When GaP (on the lattice of AlP) is calculated with HSE06@PBE, the computed smallest direct gap is 2.436 eV. In experiments on unstrained GaP (F-43m), the smallest direct gap is 2.78 eV (298 K, at zone centre).
When 15R-ZnS (R3m) is calculated with DFT (PBE), the computed smallest direct gap is 2.039 eV. Experiment gives ZnS (sphalerite, F-43m) a band gap of 3.8 eV (p-type).
When B₂AlP₂As (No. 156) (-1.2% uniaxial strain along [0001]) is calculated with PBE0, the computed smallest direct gap is 2.991 eV.
We ran HSE06@PBE on R-Nb₂O₅ (No. 12) (+0.5% uniaxial strain along [010]) and found that its computed smallest direct gap is 4.876 eV. As measured, unstrained Nb2O5 (orthorhombic, Pbam) has a band gap of 3.5 eV.
When InGa₂Sb₃ (No. 156) is calculated with PBE0 (remark: doubtful: the step to a band edge, which was taken from another method's bands, may not hold here), the computed smallest direct gap is 0.646 eV.
When YInAlN₃ (No. 156) (-1% biaxial strain in the (0001) plane) is calculated with WC, the computed smallest direct gap is 1.780 eV.
When Pb₂SnTiO₆ (No. 123) is calculated with DFT (PBEsol), the computed smallest direct gap is 2.285 eV.
When ordered In₀.₅Ga₀.₅N (No. 156) (+2% biaxial strain in the (0001) plane, other dimensions held) is calculated with GW (G0W0@PBE), the computed smallest direct gap is 0.384 eV. Experimentally, In0.5Ga0.5N (alloy, wurtzite, P63mc) has a band gap of 1.75 eV (film, 295 K, optical absorption).
When rutile TiO₂ (No. 136) is calculated with r2SCAN0, the computed smallest direct gap is 4.382 eV. Experiment gives TiO2 (P42/mnm) a smallest direct gap of 3.2 eV (rutile).
When ordered In₀.₅Ga₀.₁₂₅Al₀.₃₇₅N (No. 8) is calculated with WC, the computed smallest direct gap is 0.693 eV.
We ran PBEsol+D3(BJ) on CdF₂ (No. 136) and found that its computed smallest direct gap is 2.845 eV. In experiments on CdF2 (Fm-3m), the smallest direct gap is 8.7 eV.
We ran GW (G0W0@PBE) on ordered Hf₀.₅Ti₀.₅O₂ (No. 119) (+0.75% shear strain between [110] and [001]) (remark: doubtful: the cells may differ in a second way, such as a distortion that only some of them made, so their differences needn't come from the stated change) and found that its computed smallest direct gap is 4.596 eV.
When Al₃PAsSb (No. 156) (+2% uniaxial strain along [11-20], other dimensions held) is calculated with GW (G0W0@PBE), the computed smallest direct gap is 0.986 eV.
When calcite-type ScBO₃ (at 6 GPa) is calculated with RPBE, the computed smallest direct gap is 4.298 eV.
We ran PBE0 on La₃Si₂N₃O₄ (No. 71) (+2.25% biaxial strain in the (001) plane) and found that its computed smallest direct gap is 3.549 eV.
We ran B3LYP on InSe (No. 160) and found that its computed smallest direct gap is 1.255 eV. Measurements on InSe (R3m) find a smallest direct gap of 1.35 eV (rhombohedral).
We ran rev-vdW-DF2 on ordered Ba₀.₅Sr₀.₅TiO₃ (No. 38) (+1% uniaxial strain along [100], other dimensions held) and found that its computed smallest direct gap is 2.318 eV. As measured, Ba0.5Sr0.5TiO3 (alloy, Pm-3m) has a smallest direct gap of 3.96 eV (film, optical transmittance).
When Sn3GeO4 (Cm) is calculated with DFT (PBEsol) (remark: doubtful: the cell's symmetry or starting geometry may have kept it from a lower structure), the computed smallest direct gap is 1.607 eV.
When ZnO (+3% biaxial strain in the (11-20) plane) is calculated with HSE06@PBE, the computed smallest direct gap is 2.224 eV. When unstrained ZnO (P63mc) is measured, the band gap is 3.3 eV (298 K).
We ran HSEsol on VOCl₃ (No. 136) (at 1.5 GPa) and found that its computed smallest direct gap is 2.084 eV.
We ran HSE06@PBE on ordered Al₀.₇₅Ga₀.₂₅P (No. 215) (-0.8% biaxial strain in the (111) plane) and found that its computed smallest direct gap is 2.274 eV.
We ran DFT-LDA on W2Se3Te (P3m1) and found that its computed smallest direct gap is 1.128 eV.
We ran PBE0 on AgCuCl₂ (No. 156) (-1.2% biaxial strain in the (0001) plane) and found that its computed smallest direct gap is 2.731 eV.
When Mo₂WO₉ (No. 164) is calculated with DFT (r2SCAN), the computed smallest direct gap is 0.599 eV.